AgGaSeTe in I212121, No. 24 was studied in BEEF-vdW, where its atomic volume equals 29.4 Å3/atom. Within GGA-PBEsol, BeAg2SnTe4 in I-4, No. 82 is found to have an atomic volume of 29.3 Å3/atom. Within GGA-PBEsol, Ag2CdGeSe2Te2 in Fmm2 is found to have an atomic volume of 28.4 Å3/atom. Within LDA, ZnAl2O4 spinel in Fd-3m, No. 227 (-0.75% uniaxial strain along [110]) is found to have an atomic volume of 9.2 Å3/atom. Experiment gives unstrained ZnAl2O4 (Fd-3m) a volume of 9.46 Å³/atom (diffraction). Cu3VS2Te2 in Cmm2, No. 35 was studied in GGA-PBEsol, where its atomic volume equals 21.6 Å3/atom. ordered Si0.5Sn0.5 in C2/c, No. 15 was studied in r2SCAN+rVV10, where its atomic volume equals 26.5 Å3/atom. Within HISS+SOC, ScZrRu2 in P4/mmm, No. 123 is found to have an atomic volume of 16.6 Å3/atom. Sc3RuAg2 in P4/mmm, No. 123 (+1% uniaxial strain along [001]) was studied in vdW-DF3-opt2, where its atomic volume equals 18.5 Å3/atom.